We ran GGA-PBEsol on In5GaAs3P3 (space group P3m1) and found that its bulk elastic modulus is 62 GPa.
When Sc2RuAg2 (space group I4/mmm) is calculated with GGA-PBEsol, the bulk elastic modulus is 122 GPa.
When zinc blende CdTe is calculated with AFQMC, the bulk elastic modulus is 47 GPa. As measured, it has a bulk modulus of 42.4 GPa.
When zirconium tantalum niobium silicide (ZrTaNbSi6) (space group P2) is calculated with GGA-PBEsol, the bulk elastic modulus is 175 GPa.